Calculated properties

Crystal, Symmetry, Theory, Computed electronic band gap [eV], observed
KNb3O8, P21/m, DD-RSH-CAM with spin-orbit coupling, 6.60, "KNb3O8 (Cmcm): optical gap 3.06 eV (solid-state synthesis, photocatalyst powder)"
ZnIn2SnP4, I-4, r²SCAN+rVV10, 1.10, -
orthorhombic Bi2SiO5, Cmc21, HSE06 with spin-orbit coupling, 3.69, -
KAlTe2, I4/mcm, DFT-HSE06, 2.48, -
Be2PN3, Cmc21, DD-RSH-CAM, 7.32, -
Zn2InGaO5, P63/mmc, DFT-HSE06, 3.07, "band gap 3.16 eV (powder, diffuse reflectance)"
La3BiO6, R-3, G0W0 with spin-orbit coupling, 4.14, -
Ga4GeAs2Te, I-42m, DFT-HSE06, 1.00, -
Al2GeS, I-42d, DFT-HSE06, 1.75, -
Li4Mn3Fe3Nb2O16, P1, DFT-r2SCAN, 0.72, -
AlN, Fm-3m, DFT-HSE06, 6.08, AlN (P63mc): band gap 6.23 eV (300 K)
Sr2As2O7, C2/m, DFT-HSE06, 5.54, -
CdGa4Sb4Se, R3m, DFT-HSE06, 0.69, -
Nb4As3, Cmcm, DFT-r2SCAN, 0.00, -
Cd3Ta2O8, C2/c, DFT-HSE06, 4.11, -
PbAuO2, P-1, DFT-HSE06, 1.12, -
K2Zn3Te4, Ibam, an optimally tuned hybrid with spin-orbit coupling, 2.77, -
Na7Sr8Mn8PdH48, P1, DFT-HSE06, 2.02, -
BiTeO4, Cc, DD-r²SCANH with spin-orbit coupling, 4.23, -
Au3Al(NO2)4(NO3)16, P-1, HSE06+D3, 3.35, -
LiBiO2, P4/nmm, DD-r²SCANH with spin-orbit coupling, 1.37, -
glaserite-type K1.5Na0.5SeO4, -, DFT-HSE06, 6.02, -
orthorhombic BaNb2O6, C2221, DFT-HSE06, 4.60, "band gap 3.84 eV (powder, diffuse reflectance)"
Ga4SnSb2Te, I-42m, DFT-HSE06, 0.66, -